DFT results

r2SCAN meta-GGA run on Ca2 Nb1 O6 Y1 (space group Cc, #9) finished: computed E_gap = 3.80 eV
MACE-MPA-0 (machine-learned potential) run on AlB2-type ThNi₂ (remark: without LO-TO splitting) finished: maximum zone-center phonon frequency (no LO-TO splitting) = 195 1/cm
r2SCANh run on Cs1 I3 Ni1 (space group P6₃/mmc, #194) finished: magnetization M = 0.00 μB per atom
rev-vdW-DF2 run on orthorhombic SiSe₂, (001) in-plane biaxial strain of -0.75% finished: atomic volume = 27.2 A^3/atom; vs lab value: unstrained SiSe2 (Ibam): volume 28.28 Å³/atom (diffraction)